Calculated properties

triclinic WCrZr₁₀ (P-1, #2), biaxial ε_∥ = -1.6%, (001) plane
functional: DFT (PBEsol)
atomic volume: 20.3 Å³ per atom

rhombohedral Cr₉W₄ (R-3m, #166)
functional: MACE-MPA-0 (machine-learned potential)
atomic volume: 13.2 Å³ per atom

rock-salt BiLu, uniaxial strain ε = -1.5% along [001]
functional: DFT (PBEsol)
atomic volume: 28.5 Å³ per atom

rhombohedral Ga₃In₂NSb₄ (R3m, #160)
functional: SOGGA
atomic volume: 27.1 Å³ per atom

Rh4AuMg3 (I4/mmm)
functional: PET-MAD-S 1.6 (machine-learned potential)
atomic volume: 14.9 Å³ per atom

orthorhombic VO₂ (Fmm2, #42)
functional: LDA+U
atomic volume: 10.3 Å³ per atom
observed: VO2 (P21/c): volume = 9.79 Å³/atom (diffraction)

tetragonal Co₄LaCaAs₄ (P4/mmm, #123)
functional: vdW-DF-cx
atomic volume: 16.7 Å³ per atom

orthorhombic HfAu₂BaTe₄ (I222, #23)
functional: HSE06 hybrid DFT
atomic volume: 35.2 Å³ per atom

tetragonal SnCu₅Si (P4/mmm, #123), uniaxial strain ε = -3% along [110]
functional: DFT (PBEsol)
atomic volume: 13.6 Å³ per atom

monoclinic GeH₄ (C2/c, #15)
functional: rev-vdW-DF2
remark: doubtful: two programs disagree under rev-vdW-DF2
atomic volume: 13.6 Å³ per atom

orthorhombic Ru₅Mo (Cmmm, #65), biaxial ε_∥ = +1%, (001) plane
functional: r2SCAN meta-GGA
atomic volume: 14.1 Å³ per atom

Ga2Al2NP3 (P3m1), +1.5% uniaxial strain along [0001]
functional: HSE06 hybrid DFT
atomic volume: 17.9 Å³ per atom

hexagonal CS₂ (P6₃/mmc, #194), at 1.5 gigapascals
functional: rVV10
atomic volume: 13.9 Å³ per atom

Zr4C3P (R-3m)
functional: r2SCAN+SOC
atomic volume: 14.4 Å³ per atom

trigonal W₇Hf₂ (P-3m1, #164)
functional: r2SCAN meta-GGA
atomic volume: 16.8 Å³ per atom

tetragonal Ga₄NPAs₂ (P-4m2, #115)
functional: MACE-MPA-0 (machine-learned potential)
atomic volume: 19.5 Å³ per atom